HSE12s run on Nb11V (Cmmm, No. 65) (remark: doubtful: it relaxed to a cell whose proportions differ from the given one's by over 8%) finished: computed band gap = 0.00 eV
SOGGA run on Fe2PtAl3 (P4/mmm, No. 123), +2% uniaxial strain along [100] finished: net spin moment = 0.09 μB per atom
DFT-HSE06 run on AgBiSb2Te4 (Cmmm) finished: computed band gap = 0.00 eV
MACE-MPA-0+D3(BJ) (machine-learned potential) run on CdPbHg4Se2Te4 (C2, No. 5) (remark: doubtful: it relaxed to a cell whose proportions differ from the given one's by over 8%; without LO-TO splitting) finished: top zone-centre optical mode = 192 1/cm
DFT-PBEsol run on ordered ZrTe0.5Se0.5 (Amm2, No. 38) finished: density of states N(E) averaged over approximately EF ± 0.4 eV = 0.407 states/eV per atom, energy relative to the Pmc21 ordering = -48.88 meV per atom
PET-OMAD-S (machine-learned potential) run on PbZn4S3Se2 (I4mm, No. 107) finished: volume = 20.1 Å³/atom
LAK run on Rb2InBiBr6 (Fm-3m, No. 225) finished: absorption edge at α = 10 μm⁻¹ = 1.995 eV, R at 589 nm = 23.98 %, refractive index at 589 nm = 2.755, extinction coefficient at 589 nm = 0.631, refractive index at 193 nm = 1.520, extinction coefficient at 193 nm = 0.571
DFT-PBEsol run on InSbTe4 (P-1, No. 2) finished: crystallographic density Dx = 6.889 g/cc, mean nearest-neighbour distance = 3.004 Å, unit-cell edge length a = 9.299 Å, lattice parameter b = 9.379 Å, c lattice constant = 10.24 Å, avg. 1NN shell distance (Te site) = 3.038 Å
DFT-r2SCAN run on kotulskite (PdTe) (P63/mmc) finished: softest optical mode frequency at q = 0 (negative if unstable) = 74.02 1/cm
DFT-PBEsol run on TaWRhNi5 (Amm2) (remark: without LO-TO splitting) finished: top zone-centre optical mode = 290 1/cm
DFT-r2SCAN run on Sc3As2Se (P-3m1, No. 164), +1.5% uniaxial strain along [11-20], other dimensions held finished: R at 589 nm = 32.88 %, refractive index at 589 nm = 3.108, extinction coefficient at 589 nm = 1.283, refractive index at 193 nm = 1.859, extinction coefficient at 193 nm = 1.865
PET-OMat-S (machine-learned potential) run on Zr3GeO8 (I-42m, No. 121) finished: volume = 11.2 Å³/atom [experimental value: volume = 10.91 Å³/atom (diffraction)]